Calculated properties

- monoclinic lithium platinate (space group C2/m): HSE06 hybrid DFT calculated band gap 3.74 eV; vs experimental value: band gap = 2.3 eV (UV-visible reflectance)
- (100)-oriented cubic TmNi₄In surface (space group F4̄3m): RPBE adsorption energy of O by RPBE -0.68 eV
- trigonal lithium hexafluorostannate (space group P3̄1m): HSE06 hybrid DFT calculated band gap 7.88 eV
- Ba2CuO2I (space group Pmmn), gap: HSE06, wavelength: 589, thickness: 500: r²SCAN+rVV10 with independent particles and HSE06's gap, where absorption reaches 1 per μm (remark: by direct transitions alone, 0.38 eV above the indirect gap) photon energy at which absorption reaches 1 per μm 3.87 eV
- SiC: 4H-SiC with 1 B, 2 C and 1 O added, and 1 Si removed, in charge state −1, structure 9df885: PBEsol energy from the start -0.42 eV
- trigonal Hf₃Si₂N₆ (space group P3̄m1): r2SCAN meta-GGA density 8.72 g/cm³, energy above competing phases 174 meV/atom, cohesive energy 6.66 eV/atom, states at Fermi level 0.17 per eV per atom
- tetragonal TlMgGaS₄ (space group I4̄): HSE06 hybrid DFT calculated least direct gap 2.64 eV
- (001)-oriented tetragonal CaCo₂Ge₂ surface (space group I4/mmm), treated as non-magnetic: DFT (PBE) surface energy 1.06 J/m2